Q: What does PET-OMat-S (machine-learned potential) give for γ′-Ni3Al (Pm-3m) (+1% uniaxial strain along [001])?
A: The V/N is 11.3 A^3/atom.

Task: estimate the PET-OMAD-S (machine-learned potential) result for TiTaN2 (#150).
Answer: E_form -1.49 eV/atom

Q: What does PET-OMat-S (machine-learned potential) give for NiPt3Ti4Ge4 (#160) (remark: without LO-TO splitting)?
A: The maximum zone-center phonon frequency (no LO-TO splitting) is 302 1/cm.

Task: estimate the HSE06 result for ordered Mg0.2Cd0.8Se0.2S0.8 (#82).
Answer: calculated E_gap 2.36 eV

Q: What does PBEsol give for ordered Ga0.2In0.8As0.6P0.4 (#160) (under 1 GPa)?
A: The V/N is 25.6 A^3/atom.

Task: estimate the r2SCAN result for PbFe5 (#164).
Answer: total magnetic moment per atom 2.23 Bohr magnetons per atom

Task: estimate the HSE06 result for GaZrSc2C (#123).
Answer: density of states N(E) averaged over approximately E_F ± 0.2 eV 0.304 states/eV per atom, arithmetic mean of the Voigt and Reuss shear moduli 100.9 GPa, Hill Young's modulus E_H 237.4 GPa, C11 268.9 GPa, C12 40.19 GPa and C13 42.36 GPa

Task: estimate the DD-RSH-CAM result for silver tetrafluoroborate (#63).
Answer: calculated E_gap 9.85 eV

Q: What does LDA give for ordered GaP0.625Sb0.375 (#6)?
A: The calculated E_gap is 0.00 eV.

Task: estimate the optB88-vdW result for gamma-CuTi-type AgTi (+2.4% uniaxial deformation along [110]).
Answer: lowest q = 0 optical phonon frequency ν_opt (minus sign if imaginary) 84.52 1/cm

Task: estimate the HSE06 result for ordered AlAs0.2Sb0.8 (#160).
Answer: V/N 28.0 A^3/atom

Task: estimate the PBEsol result for La4NAsSb2 (#10).
Answer: V/N 27.9 A^3/atom

Q: What does PBEsol give for iron carbodiimide (#166)?
A: The density of states N(E) averaged over approximately E_F ± 0.4 eV is 0.430 states/eV per atom, the frequency of the highest optical mode at Γ in the computed cell is 2014 1/cm and the max. atomic spin moment m_s is 3.155 μ_B.

Task: estimate the HISS result for AlGaCdSeS2Te (#1).
Answer: θ_D from elastic constants 255.0 K

Q: What does vdW-DF-cx give for SnZr2AsTe2 (#115) (remark: doubtful: it includes the strain energy of another functional's geometry)?
A: The E_form is -0.83 eV/atom.

Experiment gives SnS2 (hexagonal, P-3m1) a density of 4.51 g/cm³.
Q: What does HSE06 give for SnS2 (Fd-3m)?
A: The unit-cell edge length a is 10.42 Å, the density ρ is 4.289 g cm⁻³ and the mean nearest-neighbor separation is 2.567 Å.

Task: estimate the PBEsol result for CdZn2Ti3 (#65).
Answer: calculated E_gap 0.00 eV

Q: What does optB88-vdW give for AlIn2Lu (#123)?
A: The V/N is 22.7 A^3/atom.

Task: estimate the PBEsol result for Ru2Ge3 (#116) (biaxially strained by +1.5% in the (001) plane) (remark: without LO-TO splitting).
Answer: maximum zone-center phonon frequency (no LO-TO splitting) 320 1/cm

Task: estimate the PET-MAD-S 1.6 (machine-learned potential) result for Pb3BaS4 (#65) (+0.8% uniaxial deformation along [010]).
Answer: V/N 28.5 A^3/atom

Q: What does r2SCAN give for CdPd5P (#123)?
A: The density ρ is 10.35 g cm⁻³, the mean nearest-neighbor separation is 2.518 Å, the unit-cell edge length a is 3.935 Å, the c lattice constant is 6.998 Å and the average Cd-site bond length (12 nearest neighbors) is 2.848 Å.

Q: What does r2SCAN give for Nb2TaSb3 (#44)?
A: The density ρ is 9.548 g cm⁻³, the mean nearest-neighbor separation is 2.793 Å, the unit-cell edge length a is 3.724 Å, the unit cell dimension b is 3.724 Å, the c lattice constant is 36.72 Å and the average Sb-site bond length (6 nearest neighbors) is 2.804 Å.

Q: What does HSEsol give for PtPdW (#63) (under biaxial strain of +3.6% in the (100) plane, other dimensions fixed)?
A: The density of states N(E) averaged over approximately E_F ± 0.2 eV is 0.508 states/eV per atom, the energy relative to the unstrained structure is 79.77 meV per atom and the half-trace of the in-plane stress tensor (compression negative) is 22.15 GPa.

Q: What does r2SCAN give for InAlGaP3 (Cc) (remark: doubtful)?
A: The CBM effective mass is 0.37 m₀.

Q: What does r2SCAN give for SnZnAu2Te4 (#121) (remark: without LO-TO splitting)?
A: The maximum zone-center phonon frequency (no LO-TO splitting) is 180 1/cm.

Task: estimate the PBEsol result for NiLaSb (#216).
Answer: density ρ 7.640 g cm⁻³, mean nearest-neighbor separation 2.825 Å, unit-cell edge length a 6.524 Å and average La-site bond length (4 nearest neighbors) 2.825 Å

Q: What does PBEsol give for RuNbAs (#216)?
A: The compression modulus is 202 GPa.

Q: What does HSE06 give for Au3NbTe4 (P-43m) (-3% biaxial strain in the (110) plane, other dimensions held)?
A: The calculated smallest valence-to-conduction band gap at the same k-point is 1.711 eV.

Q: What does r2SCAN give for Co2KAs2 (#139)?
A: The intrinsic resistivity at 300 K is 23.3 μΩ cm.

As measured, unstrained CuO (monoclinic (tenorite), C2/c) has a highest zone-centre phonon of 625 cm⁻¹ (powder, 300 K, Raman spectroscopy).
Q: What does PBEsol give for CuO (F-43m) (-1.2% uniaxial strain along [110]) (remark: without LO-TO splitting)?
A: The maximum zone-center phonon frequency (no LO-TO splitting) is 328 1/cm.

Q: What does HSE06 give for strontium orthogermanate (#14)?
A: The V/N is 15.0 A^3/atom.

Q: What does PET-MAD-S 1.6 (machine-learned potential) give for GeSi2 (#141)?
A: The lattice thermal conductivity (κ_xx + κ_yy + κ_zz)/3 at 300 K is 66.15 W/mK, the κ_lat ⊥ c at 300 K is 77.00 W/mK, the κ_L along the c axis at 300 K is 44.45 W/mK and the average lattice thermal conductivity of the isotopically pure crystal at 300 K is 77.27 W/mK.